Simulation summary

We ran PBEsol on Ta3HfSe7O (Pmm2) and found that its volumetric mass density is 7.934 g/cc, its ⟨d_NN⟩ is 2.400 Å, its a is 3.423 Å, its lattice parameter b is 8.838 Å, its length of lattice vector c is 8.925 Å and its average distance from O to its 3 nearest neighbors is 2.083 Å.
We ran SevenNet-0 (machine-learned potential) on a SnO2(0001) slab (P3221) (10.4 Å film) and found that its surface energy is 0.5 J/m^2.
We ran r²SCAN on neutral antisite Sc on the Y sublattice (Sc_Y) (site 1 of 2) in InSc2Y2N5 (R3m) (30-atom cell) and found that its average displacement of first-nearest-neighbor atoms away from the defect site is -0.067 Å and its largest host-atom relaxation distance is 0.077 Å.
When P at the Si position (P_Si) (site 7 of 11) in SnSi11 (P3m1) (1 in 44) is calculated with LAK (remark: doubtful: it includes the strain energy of another functional's geometry), the substitutional energy is 0.6 eV.
When iridarsenite (IrAs2) (P21/c) is calculated with PBEsol, the mean atomic volume is 17 Å³ per atom. As measured, it has a volume of 17.34 Å³/atom (diffraction).
When AlBNP (P3m1) is calculated with MS2, the calculated minimum direct energy gap is 1.811 eV.
When a HgMgS2(110) slab (P4/mmm) (13.6 Å film) is calculated with r²SCAN, the surface energy is 0.3 J/m^2.
We ran SevenNet-0 (machine-learned potential) on In4ZnMgO8 (F-43m) and found that its S-wave velocity of the polycrystalline material is 2.830 km/s and its Debye temperature from elastic constants is 399.4 K.